First-principles data

Within vdW-DF2, Ba3HfZrTiO9 [P3m1] (-1% biaxial strain in the (0001) plane) is found to have a theoretical energy gap of 2.48 eV.
KIrSe2 [R3m] was studied in r²SCAN, where its theoretical energy gap equals 1.22 eV.
Within r²SCAN, SrPbSn2O6 (strontium lead tin oxide) [R3] (+0.8% uniaxial strain along [0001]) is found to have a theoretical energy gap of 3.00 eV.
Ca4LaYSe6 (calcium lanthanum yttrium selenide) [C2/m] was studied in HSE06, where its theoretical energy gap equals 0.00 eV.
CaFe2O4-type strontium indate (-2% biaxial strain in the (010) plane) was studied in M05, where its theoretical energy gap equals 4.55 eV. In experiments on unstrained SrIn2O4 (tunnel structure, Pnma), the band gap is 3.6 eV.
Within HSE06+D3(BJ), InGaS2 (indium gallium sulfide) [R3m] (on the lattice of InGaSe2) is found to have a theoretical energy gap of 1.45 eV.
Ga3AsBi2 [Cmc2_1] was studied in HSE06, where its theoretical energy gap equals 0.00 eV.
Within PBEsol+D3(BJ), Mg2Si [Fm-3m] is found to have a theoretical energy gap of 0.22 eV. As measured, it has a band gap of 0.77 eV (antifluorite, 0 K).
Within HSE06, AlB2-type magnesium diboride [P6/mmm] (+3% shear strain between [1-100] and [11-20]) is found to have a theoretical energy gap of 0.00 eV. In the lab, unstrained MgB2 (P6/mmm) shows a band gap of 0 eV (a metal, no gap).
the W-Ir-Ni compound W2IrNi [P4/mmm] was studied in revTPSS, where its theoretical energy gap equals 0.00 eV.
CoRh3Si8 (cobalt rhodium silicide) [Pm-3m] was studied in r²SCAN, where its theoretical energy gap equals 0.00 eV.
TiSiC2 [R3m] (-1% uniaxial strain along [0001]) was studied in WC, where its theoretical energy gap equals 1.24 eV.